| Formula | Symmetry | Case | Method | Remark | Volume [Å³/atom] | observed |
|---|---|---|---|---|---|---|
| titanium tin telluride (TiSnTe4) | P2/m, No. 10 | - | rev-vdW-DF2 | - | 30 | - |
| ordered BaZr0.5Ti0.5O3 | Pmm2, No. 25 | under 3 GPa pressure | MACE-MPA-0 (machine-learned potential) | - | 14 | - |
| intermetallic Mn6Ni4Zn3 | I-43m, No. 217 | - | GGA-PBE | - | 13 | - |
| ordered Zr0.5Hf0.5O2 | Cmmm, No. 65 | - | GGA-PBE | - | 13 | - |
| intermetallic YAl2 | Fd-3m, No. 227 | -1% biaxial strain parallel to (001) | PET-MAD-S 1.6 (machine-learned potential) | - | 20 | - |
| scandium cobalt boride (ScCo3B2) | P6/mmm, No. 191 | - | GGA-PBE | - | 10 | volume 10.27 Å³/atom (diffraction) |
| alpha-OSn | - | - | r2SCAN+rVV10 | - | 17 | volume 17.46 Å³/atom (diffraction) |
| ordered Sc0.5Ga0.5N | P3m1, No. 156 | - | GGA-PBE | - | 13 | - |
| GeHfO8Zr2 | P-4m2, No. 115 | under 16 GPa pressure | GGA-PBEsol | - | 10 | - |
| AsSe3Tl3 | R3m, No. 160 | - | SevenNet-l3i5 (machine-learned potential) | - | 32 | volume 28.50 Å³/atom (diffraction) |
| Co6MnO8 | R-3m | - | MACE-MPA-0 (machine-learned potential) | doubtful | 11 | - |
| rock-salt SSr | - | - | PET-OMat-S (machine-learned potential) | - | 28 | volume 27.26 Å³/atom (diffraction) |
| zinc-blende TeZn | - | - | r²SCAN | - | 28 | volume 28.08 Å³/atom (diffraction) |
| titanium germanide (Ti5Ge3) | P63/mcm, No. 193 | -1% biaxial strain parallel to (11-20) | GGA-PBEsol | - | 15 | unstrained Ti5Ge3 (P63/mcm): volume 16.06 Å³/atom (diffraction) |
| RbAgO | I4/mmm | started as I-4 | GGA-PBE | - | 26 | volume 23.74 Å³/atom (diffraction) |
| wurtzite AsIn | - | -1% biaxial strain parallel to (11-20) | LDA | - | 27 | unstrained AsIn (F-43m): volume 27.79 Å³/atom (diffraction) |